DFT results

Q: What does DFT (PBEsol) give for TiZrHf₂S₈ (P-42m, tetragonal)?
A: The E_f is -1.3 eV/atom.

Q: What does DFT (PBEsol) give for ordered Mg₀.₄Zn₀.₆O (R3m, rhombohedral)?
A: The E_f is -2.0 eV/atom.

Q: What does DFT (r2SCAN) give for Hg₆SeTe₅ (P2/m, monoclinic)?
A: The E_f is -0.1 eV/atom.

Task: estimate the DFT (LDA) result for ScSbTe₃ (C2/m, monoclinic) (remark: doubtful: it includes the strain energy of another functional's geometry).
Answer: E_f -0.6 eV/atom

Task: estimate the DFT (LDA) result for ordered Mg₀.₅Zn₀.₅O (Amm2, orthorhombic) (remark: doubtful: it includes the strain energy of another functional's geometry).
Answer: E_f -2.4 eV/atom

Q: What does DFT (PBE) give for Fe₈Mn₄Ge₃Si (R-3m, rhombohedral)?
A: The E_f is -0.2 eV/atom.

Q: What does PBE+D3(BJ) give for Ga₂Tl₂Se₃Te (P3m1, trigonal)?
A: The E_f is -0.3 eV/atom.

Task: estimate the DFT (r2SCAN) result for ordered Ta₀.₅Nb₀.₅Re (P2/m, monoclinic) (remark: doubtful: it includes the strain energy of another functional's geometry).
Answer: E_f -0.2 eV/atom

Task: estimate the MACE-MPA-0 (machine-learned potential) result for NiCoPtSi₆ (I4mm, tetragonal).
Answer: E_f -0.4 eV/atom

Q: What does DFT (LDA) give for SrPbAsI (Pmm2) (remark: doubtful: it includes the strain energy of another functional's geometry)?
A: The E_f is -0.7 eV/atom.

Task: estimate the PET-OMat-S (machine-learned potential) result for La₄As₃ (I-43d, cubic).
Answer: E_f -1.3 eV/atom

Q: What does PET-OMat-S (machine-learned potential) give for Mg4SiGe3 (Amm2)?
A: The E_f is 0.0 eV/atom.

Task: estimate the DFT (LDA) result for InAl5N6 (P3m1) (remark: doubtful: it includes the strain energy of another functional's geometry).
Answer: E_f -1.4 eV/atom

Task: estimate the DFT (LDA) result for ZnSnO2 (P4/nmm) (remark: doubtful: it includes the strain energy of another functional's geometry).
Answer: E_f -1.4 eV/atom

Q: What does DFT (r2SCAN) give for Ti3Mo5N8 (Pmm2)?
A: The E_f is -1.0 eV/atom.

Task: estimate the DFT (PBE) result for Ni₄Fe₈P₅ (I4/m, tetragonal).
Answer: E_f -0.4 eV/atom

Task: estimate the MS2 result for Nb₄Ta₃N₇ (C2/m, monoclinic) (remark: doubtful: it includes the strain energy of another functional's geometry).
Answer: E_f -1.0 eV/atom

Task: estimate the DFT (PBE) result for PdAuIn8 (C222).
Answer: E_f -0.2 eV/atom

Task: estimate the DFT (PBE) result for Sn2Pb2Se3Te (Pmmm).
Answer: E_f -0.4 eV/atom

Q: What does SCAN give for TlInBi2 (P4/mmm)?
A: The E_f is 0.1 eV/atom.

Q: What does DFT (PBE) give for NiPtNb₂Si₂ (P2₁/m, monoclinic) (remark: doubtful: it includes the strain energy of another functional's geometry)?
A: The E_f is -0.8 eV/atom.

Task: estimate the DFT (LDA) result for MoCo (P4/mmm) (remark: doubtful: it includes the strain energy of another functional's geometry).
Answer: E_f 0.2 eV/atom

As measured, GaSb (F-43m) has a formation enthalpy of -41.8 kJ/mol, or -0.217 eV/atom (298 K).
Task: estimate the DFT (PBEsol) result for GaSb (Cmcm, orthorhombic).
Answer: E_f 0.0 eV/atom

Q: What does SevenNet-0 (machine-learned potential) give for Au₅FBr₄ (I4/mmm, tetragonal) (remark: doubtful: it relaxed to a cell whose proportions differ from the given one's by over 8%)?
A: The E_f is -0.1 eV/atom.

Q: What does DFT (PBEsol) give for Sn₄AgAu₂Ni (P2/m, monoclinic)?
A: The E_f is -0.2 eV/atom.

Experiment gives TiO2 (P42/mnm) a formation enthalpy of -943.9 kJ/mol (298 K, CODATA review of thermochemical data).
Q: What does DFT (r2SCAN) give for rutile TiO2 (P42/mnm) (remark: doubtful: it includes the strain energy of another functional's geometry)?
A: The E_f is -3.3 eV/atom.

Task: estimate the DFT (PBEsol) result for ordered Si₀.₅Ge₀.₅ (P6₃/mmc, hexagonal).
Answer: E_f 0.3 eV/atom

Task: estimate the PET-OMat-S (machine-learned potential) result for ScInN2 (Cm).
Answer: E_f -0.8 eV/atom

Q: What does DFT (PBEsol) give for BiIn₂HgMg₂ (Pm, monoclinic)?
A: The E_f is -0.1 eV/atom.

Q: What does vdW-DF2 give for SbGaAlN₃ (Cc, monoclinic)?
A: The E_f is -0.5 eV/atom.

Task: estimate the DFT (PBEsol) result for NbTaK₂O₆ (R3m, rhombohedral).
Answer: E_f -2.7 eV/atom

Q: What does DFT (PBEsol) give for cubic WNiSr₂O₆?
A: The E_f is -2.4 eV/atom.